DFT results

Zn4MnO5 (zinc manganese oxide) (R3m); LDA+U, by the generalised Bloch theorem; spin-spiral wavelength λ (generalised Bloch theorem): 10 Å
V4C (vanadium carbide) (I41/amd); r2SCAN meta-GGA; net magnetization: 0.00 μB/atom
Ra2BaIrO6 (radium barium iridium oxide) (C2/m); HSE06 hybrid DFT; calculated direct gap Eg^dir: 1.98 eV
GaNb4S8 (gallium niobium sulfide) (F-43m); PBEsol+DMFT at 600 K with a fixed double counting, paramagnetic; calculated paramagnetic-phase band gap from dynamical mean-field theory: 0.0 eV; m*/m_DFT from DMFT: 1.15; DMFT electronic specific heat coefficient per formula unit: 17.7 mJ/(mol K²); largest DMFT instantaneous local moment m_inst along the spin quantisation axis: 1.68 Bohr magnetons; maximum persistent local magnetic moment along one axis in the paramagnetic state (DMFT): 0.19 Bohr magnetons; vs observed: band gap = 0.13 eV (cubic lacunar spinel, single crystal, 300 K, infrared reflectivity)
intermetallic Pd8Pb (I4/mmm); r²SCAN+Gutzwiller; m*/m_band (Gutzwiller approximation): 1.02; √⟨m_z²⟩ on the most magnetic site (DFT+Gutzwiller): 0.59 Bohr magnetons
Sb2Se11W4 (P1); HSE06 hybrid DFT; calculated energy band gap: 1.56 eV
InSn3Sb (indium tin antimonide) (Imma); r²SCAN+rVV10; modulus of rigidity (G): 24 GPa; modulus of elasticity in tension: 64 GPa
LiMn2Al (F-43m), (110) surface; r2SCAN meta-GGA; γ_surf: 1.45 J/m^2
NbCrP3 (P21/m); r²SCAN+rVV10; enthalpy of formation: -0.65 eV per atom
Sc2Ir2B (scandium iridium boride) (C2/c); r2SCAN meta-GGA; mass per unit volume: 9.96 g cm⁻³; energy relative to competing phases: 219 meV per atom; cohesion energy: 6.50 eV per atom; density of states at the Fermi level: 0.50 per eV per atom
PbTiO4 (lead titanium oxide) (P4/nbm); r²SCAN+rVV10; calculated direct gap Eg^dir: 1.63 eV
N4Si2V (P63/mmc); r2SCAN meta-GGA (remark: the magnetic order is undecided); highest magnetic moment on any atom: 0.80 Bohr magnetons; magnetic polarization J: 0.16 T; ferromagnetic stabilization energy relative to the lowest competing magnetic order: 0.0 meV per magnetic atom